{"compound": "Ca2SBr2", "space_group": "R-3m, no. 166", "method": "diffusion Monte Carlo on cohesion (with LDA's fixed nodes, against r2SCAN+rVV10)", "correction by diffusion Monte Carlo to the cohesive energy [eV per atom]": -0.15}
{"compound": "Fe8Ti3O18", "space_group": "C2/m, no. 12", "method": "r2SCAN+U", "theoretical least direct gap [eV]": 2.36}
{"compound": "CuNiO2", "space_group": "I41/amd", "method": "r2SCAN+U", "largest altermagnetic splitting [eV]": 0.29, "mean altermagnetic splitting [eV]": 0.060, "lead of the best altermagnetic order over the best other [meV per magnetic atom]": 0.7}
{"compound": "Zn3SnSe5", "space_group": "P3m1, no. 156", "method": "r2SCAN+rVV10", "theoretical least direct gap [eV]": 0.90}
{"compound": "TiNiSi-type MnCoSi(112) slab", "method": "DFT-r2SCAN", "work function [eV]": 4.61}
{"compound": "BiW2O7", "space_group": "P2/c, no. 13", "method": "r2SCAN+U", "remark": "the magnetic order is undecided", "net moment [μB/atom]": 0.10}
{"compound": "columbite-type CdV2O6", "method": "DFT-r2SCAN", "shear modulus [GPa]": 48, "Young's modulus [GPa]": 128}
{"compound": "Sc3ZrN", "space_group": "P3m1, no. 156", "method": "DFT-r2SCAN", "remark": "the magnetic order is undecided", "net moment [μB/atom]": 0.00}
{"compound": "HfTiSiO6", "space_group": "P21212, no. 18", "method": "DFT-r2SCAN", "density [g/cm³]": 6.40, "energy above competing phases [meV/atom]": 102, "cohesive energy [eV/atom]": 6.95}
{"compound": "HoMnFeSi2", "space_group": "Cccm", "method": "DFT-r2SCAN", "density [g/cm³]": 7.19, "energy above competing phases [meV/atom]": 2, "states at Fermi level [per eV per atom]": 0.28}
{"compound": "Cs2LiCu3F12", "space_group": "R-3m, no. 166", "method": "r2SCAN+U", "largest atomic moment [μB]": 1.21, "magnetisation [T]": 0.00, "lead of parallel spins over the best other order [meV per magnetic atom]": -70}
{"compound": "Co7NiPt2", "space_group": "P4/mmm, no. 123", "system": "double counting: fixed, bands: pbesol, kelvin: 600", "method": "PBEsol+DMFT at 600 K with a fixed double counting", "magnetic ions' share of the states at the poorer edge of the gap by DMFT, taken as 0 if there is no gap or a wide band sets it [%]": 0.00, "mean lasting moment of the Co atoms by DMFT [μB]": 1.32}
{"compound": "Mn2SbAs", "space_group": "P-6m2", "method": "DFT-r2SCAN", "density [g/cm³]": 6.49, "energy above competing phases [meV/atom]": 38, "cohesive energy [eV/atom]": 3.27, "states at Fermi level [per eV per atom]": 0.42}
{"compound": "NiO", "space_group": "P63/mmc", "expt.": "NiO (Fm-3m): formation enthalpy -239.7 kJ/mol, or -1.242 eV/atom (298.15 K)", "method": "DFT-HSE06", "energy of formation [eV/atom]": -1.45}
{"compound": "HoVO4", "space_group": "P4/nbm, no. 125", "expt.": "HoVO4 (I41/amd): volume 13.30 Å³/atom (diffraction)", "method": "DFT-r2SCAN", "volume [Å³/atom]": 11.5}
{"compound": "BaCa2P2", "space_group": "P-3m1", "method": "r2SCAN+rVV10", "net moment [μB/atom]": 0.00}
{"compound": "Mn(SCN)2", "space_group": "C2/m, no. 12", "method": "r2SCAN+rVV10, by a search for non-collinear orders", "net moment with spins free to turn [μB per formula unit]": 0.00}
{"compound": "NbTl3Sn", "space_group": "R-3m", "method": "DFT-r2SCAN", "density [g/cm³]": 9.58, "energy above competing phases [meV/atom]": 165, "cohesive energy [eV/atom]": 3.09, "states at Fermi level [per eV per atom]": 0.20}
{"compound": "Mn2MoO4", "space_group": "Fd-3m", "method": "r2SCAN+U", "density [g/cm³]": 5.27, "energy above competing phases [meV/atom]": 126}
{"compound": "Zn4P2S", "space_group": "P42/nmc", "system": "(100) surface", "method": "r2SCAN+rVV10", "surface energy [J/m2]": 0.82}
{"compound": "Mo2Re2H3", "space_group": "Pbam, no. 55", "method": "DFT-r2SCAN", "shear modulus [GPa]": 199, "Young's modulus [GPa]": 494}
{"compound": "Zn11Sn3Ge4Sb2Te10(001) slab", "space_group": "I-4m2, no. 119", "method": "r2SCAN+rVV10", "surface energy [J/m2]": 0.57}
{"compound": "Fe3Te", "space_group": "P63/mmc", "method": "DFT-r2SCAN", "bulk modulus [GPa]": 73}
{"compound": "ScNiAg3Bi3", "space_group": "Pmm2, no. 25", "system": "no spin", "method": "r2SCAN+rVV10", "energy of formation [eV/atom]": -0.20}
{"compound": "Ag2MnSe3S", "space_group": "Pc, no. 7", "method": "r2SCAN+rVV10", "largest atomic moment [μB]": 4.15, "magnetisation [T]": 0.00, "size of the spin polarisation at Fermi level [%]": 0.00, "lead of parallel spins over the best other order [meV per magnetic atom]": -153}
{"compound": "VMoC", "space_group": "Pmn21, no. 31", "method": "DFT-r2SCAN", "volume [Å³/atom]": 11.6}
{"compound": "Ba3Si(BF4)4F6", "space_group": "P1", "method": "G0W0 from r2SCAN", "theoretical excess of the least direct gap over the band gap by G0W0, before the exciton [eV]": 0.00}
{"compound": "CaMnHf2Se6", "space_group": "C2, no. 5", "method": "DFT-r2SCAN", "largest atomic moment [μB]": 4.41, "magnetisation [T]": 0.00, "lead of parallel spins over the best other order [meV per magnetic atom]": -2}
{"compound": "Fe2AlSb", "space_group": "P-3m1, no. 164", "method": "r2SCAN+rVV10", "energy of formation [eV/atom]": -0.08}
{"compound": "Hg7BeSe8", "space_group": "P-42m, no. 111", "method": "r2SCAN+rVV10", "net moment [μB/atom]": 0.00}
{"compound": "ZrOsB4", "space_group": "Pbam, no. 55", "method": "DFT-r2SCAN", "shear modulus [GPa]": 172, "Young's modulus [GPa]": 429}
{"compound": "BaAl2TeO6", "space_group": "P4mm", "method": "DFT-r2SCAN", "theoretical band gap [eV]": 3.28}